Computed values

[DFT (r2SCAN)] Ni2NbAl in Fm-3m: cell length a = 5.946 Å [lab value: a = 5.969 Å (experimental value quoted from Waki et al.)]
[HSEsol] Na2CdGe2S6 in Cc: computed Eg = 3.43 eV
[MS2] rocksalt CsF: isotropic shear modulus = 10.5 GPa, polycrystalline Young's modulus E = 27.6 GPa, orientation-averaged Poisson's ratio = 0.311, elastic constant C11 = 46.5 GPa, elastic constant C12 = 13.3 GPa, elastic constant C13 = 13.3 GPa [lab value: shear modulus 9.61 GPa (NaCl structure, polycrystal, 298 K, Voigt-Reuss-Hill average of single-crystal constants, from single-crystal elastic constants), Young's modulus 25.41 GPa (NaCl structure, polycrystal, 298 K, Voigt-Reuss-Hill average of single-crystal constants, from single-crystal elastic constants), Poisson's ratio 0.323 (NaCl structure, polycrystal, 298 K, Voigt-Reuss-Hill average of single-crystal constants, from single-crystal elastic constants), C11 50.8 GPa (300 K), C12 13.8 GPa (NaCl structure, single crystal, 298 K, adiabatic, ultrasonic)]
[r2SCAN0] cadmium thiogallate (CdGa₂S₄): computed direct gap Eg^dir = 4.33 eV [lab value: smallest direct gap 3.44 eV (direct, optical absorption)]
[BEEF-vdW] rocksalt NiO: bulk modulus = 180 GPa [lab value: bulk modulus 196 GPa (NaCl type, mean cation polyhedral modulus, equals crystal's by symmetry)]
[r2SCAN0] cubic KTaO₃: formation enthalpy = -2.94 eV per atom [lab value: formation enthalpy -2.919 eV/atom (perovskite, powder, calorimetry)]
[HSE06, corrected for spin-orbit coupling] CaPtO₃ in No. 63: computed direct gap Eg^dir = 3.30 eV
[r2SCAN0] cubic double perovskite Ba₂MgWO₆: formation enthalpy = -2.99 eV per atom
[r2SCAN+rVV10] K in No. 229: speed of sound for longitudinal waves = 2.48 km/s, transverse sound velocity = 1.23 km/s, Debye characteristic temperature = 92.5 K [lab value: longitudinal speed of sound 2600 m/s, transverse speed of sound 1230 m/s (bcc), Debye temperature 99 K (calorimetric, average over temperature range)]
[DFT (r2SCAN)] 2H-AlN: electronic dielectric constant = 4.18 [lab value: electronic permittivity 4.6]
[RPBE] dhcp La in P63/mmc: cell length a = 3.832 Å, c-axis length = 12.306 Å [lab value: a = 3.75 Å (hcp, 298 K)]
[MS2] Rb₂Cu₂TiS₄ in No. 132: cell length a = 5.568 Å, c-axis length = 13.269 Å [lab value: a = 5.605, c = 13.154 Å (153 K, X-ray diffraction)]